DFT results

Q: What does r²SCAN+U give for La3MoO6 (space group R-3)?
A: The formation energy is -3.32 eV/atom.

Task: estimate the DFT (r2SCAN) result for La2Pd15Ag2 (space group R-3m, rhombohedral).
Answer: formation energy -0.38 eV/atom

Q: What does r²SCAN+rVV10 give for beta-Zn3(PO4)2 (space group P21/c)?
A: The formation energy is -2.16 eV/atom.
In experiments on Zn3(PO4)2 (monoclinic), the formation enthalpy is -2900 kJ/mol, or -2.312 eV/atom.

Q: What does DFT (r2SCAN) give for YCuIn2 (space group I4/mmm, tetragonal)?
A: The formation energy is -0.45 eV/atom.

Task: estimate the DFT (r2SCAN) result for CaYAlSiO6 (space group Pc).
Answer: formation energy -3.36 eV/atom

Task: estimate the DFT (r2SCAN) result for KPt2Ge2 (space group C2/c, monoclinic).
Answer: formation energy -0.53 eV/atom

Q: What does DFT (r2SCAN) give for ScCu6Si2 (space group P4/mmm, tetragonal)?
A: The formation energy is -0.26 eV/atom.

Task: estimate the DFT (r2SCAN) result for Co2MnPb (space group Fm-3m, cubic).
Answer: formation energy 0.22 eV/atom

Q: What does r²SCAN+rVV10 give for ordered CaTe0.75S0.25 (space group P-4m2, tetragonal)?
A: The formation energy is -1.77 eV/atom.

Q: What does DFT (r2SCAN) give for tetragonal LaC2 (space group I4/mmm, tetragonal)?
A: The formation energy is -0.32 eV/atom.
Measurements on it find a formation enthalpy of -17 kcal/mol (298 K).

Q: What does r²SCAN+rVV10 give for TlZrF5 (space group P2_1/c, monoclinic)?
A: The formation energy is -3.52 eV/atom.

Task: estimate the DFT (r2SCAN) result for TiGeSi (space group C2/c).
Answer: formation energy -0.43 eV/atom

Task: estimate the DFT (r2SCAN) result for Fe7Ir (space group Im-3m, cubic).
Answer: formation energy -0.10 eV/atom

Task: estimate the r²SCAN+rVV10 result for TaNi4P2 (space group P4_2/mnm, tetragonal).
Answer: formation energy -0.62 eV/atom

Q: What does r²SCAN+U give for Mn7F16 (space group C2/m)?
A: The formation energy is -2.88 eV/atom.

Task: estimate the DFT (PBEsol) result for Tb2Al3Ge4 (space group Cmce, orthorhombic).
Answer: formation energy -0.49 eV/atom

Q: What does B3LYP give for LiCuZrTe3 (space group Pnma)?
A: The formation energy is -0.90 eV/atom.

Q: What does DFT (r2SCAN) give for SnSi2O6 (space group C2/c, monoclinic)?
A: The formation energy is -2.59 eV/atom.

Q: What does DFT (r2SCAN) give for Zr3Co3Ga (space group Cmcm)?
A: The formation energy is -0.32 eV/atom.

Task: estimate the DFT (r2SCAN) result for GdNi (space group Cmcm, orthorhombic).
Answer: formation energy -0.32 eV/atom
When it is measured, the formation enthalpy is -60 kJ/mol (by direct synthesis calorimetry).

Q: What does r²SCAN+rVV10 give for CoNbO4 (space group C2/m, monoclinic)?
A: The formation energy is -2.23 eV/atom.

Task: estimate the DFT (r2SCAN) result for ScHf3O (space group Pm-3m, cubic).
Answer: formation energy -1.05 eV/atom

Q: What does r²SCAN+rVV10 give for MgAuInSe3 (space group P1, triclinic)?
A: The formation energy is -0.70 eV/atom.

Q: What does DFT (r2SCAN) give for Mg2CdIn5 (space group Pbam)?
A: The formation energy is -0.07 eV/atom.